First-principles data

LiNbO3-type zinc metatitanate was studied in PBEsol, where its volume per atom equals 10.2 Å^3/atom.

MoSiGe in No. 153 ((0001)-plane biaxial strain: +1.5%) was studied in HISS, where its volume per atom equals 14.1 Å^3/atom.

Within LAK, aluminum monotelluride (AlTe) in No. 225 is found to have a volume per atom of 25.5 Å^3/atom.

ScGaCs2O4 in No. 10 was studied in MACE-MPA-0 (machine-learned potential), where its volume per atom equals 16.0 Å^3/atom.

CuCNSe in No. 160 was studied in r2SCAN, where its volume per atom equals 19.5 Å^3/atom.

Within optB86b-vdW, Al4InAs2P3 in No. 160 is found to have a volume per atom of 22.7 Å^3/atom.

Within r2SCAN, K2SiP2 in No. 72 is found to have a volume per atom of 27.2 Å^3/atom.

LuAc3O4Se2 in No. 8 was studied in r2SCAN, where its volume per atom equals 21.5 Å^3/atom.

AuPt7 in No. 225 was studied in PET-OMat-S (machine-learned potential), where its volume per atom equals 15.8 Å^3/atom.

Within MS0, L12 Rh3Nb is found to have a volume per atom of 14.3 Å^3/atom. In experiments on Rh3Nb (Pm-3m), the volume is 14.34 Å³/atom (diffraction).

Within r2SCAN, ZnBa in No. 221 is found to have a volume per atom of 33.8 Å^3/atom.

Ga2MoNaF6 in No. 225 was studied in HISS, where its volume per atom equals 15.5 Å^3/atom.

Within HSE06, Ni4Pd3Co in No. 123 (remark: doubtful: the cell isn't fully relaxed) is found to have a volume per atom of 13.3 Å^3/atom.

Al2MgBa2O6 in No. 166 was studied in r2SCAN+D4, where its volume per atom equals 14.6 Å^3/atom.

Within PBEsol, ZnSiAs2 in R3m (at 4.5 GPa) is found to have a volume per atom of 20.4 Å^3/atom.

Within HISS+SOC, TlRb2I3 in No. 71 ((001)-plane biaxial strain: +0.75%) is found to have a volume per atom of 48.5 Å^3/atom.

ZnMg6O7 in No. 166 (at 4 GPa) was studied in PET-OMat-S (machine-learned potential), where its volume per atom equals 9.5 Å^3/atom.

Within PBEsol, Al3PdAg3 in No. 107 is found to have a volume per atom of 15.6 Å^3/atom.

Ca4GeS5 in I4 was studied in vdW-DF-cx, where its volume per atom equals 22.4 Å^3/atom.

InScN2 in No. 160 was studied in PET-MAD-S 1.6+D3(BJ) (machine-learned potential), where its volume per atom equals 14.9 Å^3/atom.

Within PBEsol, Cs6OPo2 in No. 164 is found to have a volume per atom of 42.6 Å^3/atom.

Al3PAs2 in No. 156 was studied in PET-OMat-S+D3(BJ) (machine-learned potential), where its volume per atom equals 21.9 Å^3/atom.

Within HSE06+D3(BJ), HfSSe in No. 164 is found to have a volume per atom of 22.4 Å^3/atom.

Within PBEsol, Ga2ZnLa in No. 166 is found to have a volume per atom of 21.0 Å^3/atom.

Within r2SCAN+SOC, NiCu5Pt2 in No. 139 ((100)-plane biaxial strain: +2%) is found to have a volume per atom of 12.6 Å^3/atom.

Within mBEEF, PtBaSi3 in No. 107 is found to have a volume per atom of 19.3 Å^3/atom.

aluminum niobate (AlNbO4) in No. 109 was studied in AM05, where its volume per atom equals 10.4 Å^3/atom.

Within PBEsol, rock salt germanium selenide in No. 225 is found to have a volume per atom of 21.5 Å^3/atom. In the lab, GeSe (Pnma) shows a volume of 22.57 Å³/atom (diffraction).

Within r2SCAN+D3(BJ), TiZrSe2Te2 in No. 156 (uniaxial strain ε = +0.5% along [11-20]) is found to have a volume per atom of 26.6 Å^3/atom.

Al5P2As3 in I-4m2 was studied in GFN1-xTB (tight binding), where its volume per atom equals 21.5 Å^3/atom.

RbLiMgSe2 in I-4m2 was studied in r2SCAN+D3(BJ)-ATM, where its volume per atom equals 25.6 Å^3/atom.

Within PET-OMAD-S (machine-learned potential), AlGaSb2 in No. 10 is found to have a volume per atom of 29.3 Å^3/atom.